{"formula": "trigonal HfMo8Ti2Zr", "sg": "P3m1", "xc": "PET-OMat-S (machine-learned potential)", "lowest optical phonon at the zone centre (negative if imaginary) [cm⁻¹]": 98.72}
{"formula": "FeSi-type RuSi", "sg": "P213", "experiment": "density 8.3 g/cm³ (cubic, T^4), a = 4.703 Å (FeSi type)", "xc": "r2SCAN", "density [g/cm³]": 8.237, "mean distance to the nearest neighbour [Å]": 2.378, "lattice constant a [Å]": 4.705, "mean distance from the Ru site to its 7 nearest neighbours [Å]": 2.529}
{"formula": "HfTi2IrSi4", "sg": "Pm", "xc": "MACE-MPA-0 (machine-learned potential)", "formation energy [eV/atom]": -0.61}
{"formula": "K2TiWO6", "sg": "P4/mmm", "xc": "PBEsol", "density [g/cm³]": 5.595, "mean distance to the nearest neighbour [Å]": 2.079, "lattice constant a [Å]": 3.901, "lattice constant c [Å]": 7.918, "mean distance from the Ti site to its 6 nearest neighbours [Å]": 1.992}
{"formula": "orthorhombic HfO4V", "sg": "Cmmm", "case": "under biaxial strain of +1.5% in the (001) plane", "xc": "PBEsol", "lattice constant a [Å]": 6.625, "lattice constant b [Å]": 6.688, "lattice constant c [Å]": 3.044, "density [g/cm³]": 7.226, "mean distance to the nearest neighbour [Å]": 1.965, "shortest distance from V to its first shell of neighbours [Å]": 1.942}
{"formula": "CaMgSi", "sg": "Pnma", "case": "+2.4% uniaxial strain along [001]", "xc": "PBE", "remark": "without LO-TO splitting", "highest zone-center phonon frequency [cm-1]": 282}
{"formula": "rocksalt magnesium monoxide", "case": "under biaxial strain of -1.6% in the (001) plane", "xc": "rigid-ion Morse (force field)", "energy relative to the unstrained cell [meV/atom]": 5.327, "mean in-plane stress, positive in tension [GPa]": -5.830}
{"formula": "cubic Ru2TaTi", "sg": "Fm-3m", "case": "external pressure of 6 GPa", "xc": "revPBE", "remark": "without LO-TO splitting", "highest zone-center phonon frequency [cm-1]": 228}
{"formula": "rhombohedral indium gallium zinc oxide (InGaZnO4)", "sg": "R3m", "xc": "PBEsol+U", "volume [Å³/atom]": 11.7}
{"formula": "ZnIn6SnN8", "sg": "P3m1", "xc": "GFN1-xTB (tight binding)", "volume [Å³/atom]": 16.2}
{"formula": "YLuCl6", "sg": "C2", "case": "-0.5% uniaxial strain along [100]", "xc": "PBE+D3(BJ)", "energy relative to the unstrained cell [meV/atom]": 0.048, "uniaxial stress, positive in tension [GPa]": -0.105}
{"formula": "elemental silicon-III", "xc": "WC", "energy relative to the diamond structure [meV/atom]": 125.2}
{"formula": "Sn2S3Se", "sg": "Ima2", "xc": "HSE06@PBE", "calculated smallest direct gap [eV]": 1.445}
{"formula": "A-type gadolinium sesquioxide", "case": "-1% [11-20] uniaxial strain", "xc": "PBE", "net magnetic moment [μB/atom]": 2.80}
{"formula": "orthorhombic indium oxide bromide (InOBr)", "sg": "Pmmn", "case": "+4.5% [010] uniaxial strain, lateral dimensions fixed", "xc": "PBE+D3(BJ)", "calculated smallest direct gap [eV]": 2.033}
{"formula": "trigonal AuPdSbSn", "sg": "P3m1", "xc": "PBE", "density of states within about 0.2 eV of the Fermi level [states/eV per atom]": 0.418, "mean Fermi velocity [10⁵ m/s]": 8.440}
{"formula": "cubic zinc monoselenide", "experiment": "band gap 2.58 eV (298 K)", "xc": "HSE06@PBE", "calculated smallest direct gap [eV]": 2.524}
{"formula": "CaAgIn10", "sg": "P6/mmm", "xc": "PBE", "calculated band gap [eV]": 0.00}
{"formula": "orthorhombic Fe9Pd2Pt", "sg": "Cmmm", "case": "+5.4% shear, axes [100] and [010]", "xc": "PBEsol", "density of states within about 0.4 eV of the Fermi level [states/eV per atom]": 1.114, "spin polarisation near the Fermi level [%]": -45.56, "largest spin moment on one atom [μB]": 2.668, "energy relative to the unstrained cell [meV/atom]": 1.960, "shear stress [GPa]": 0.781}
{"formula": "rhombohedral sodium metaniobate", "sg": "R3c", "case": "under biaxial strain of +1.6% in the (0001) plane", "experiment": "unstrained NaNbO3 (R3c): volume 11.93 Å³/atom (84 K, diffraction)", "xc": "WC", "volume [Å³/atom]": 12.3}
{"formula": "W2MoSi6", "sg": "C222", "case": "+0.8% biaxial strain in the (100) plane", "xc": "PBE", "longest distance from Mo to its first shell of neighbours [Å]": 2.720, "strain normal to the (100) plane [%]": -0.391}
{"formula": "orthorhombic Ge2HfO8Ti", "sg": "Pmm2", "xc": "PBE+D3(BJ)", "formation energy [eV/atom]": -2.34}
{"formula": "orthorhombic titanium orthosilicate (TiSiO4)", "sg": "Cmmm", "case": "under biaxial strain of +1.6% in the (001) plane", "xc": "SevenNet-0 (machine-learned potential)", "volume [Å³/atom]": 9.5}
{"formula": "Sr2HfTiO6", "sg": "Amm2", "xc": "LDA", "formation energy [eV/atom]": -3.59}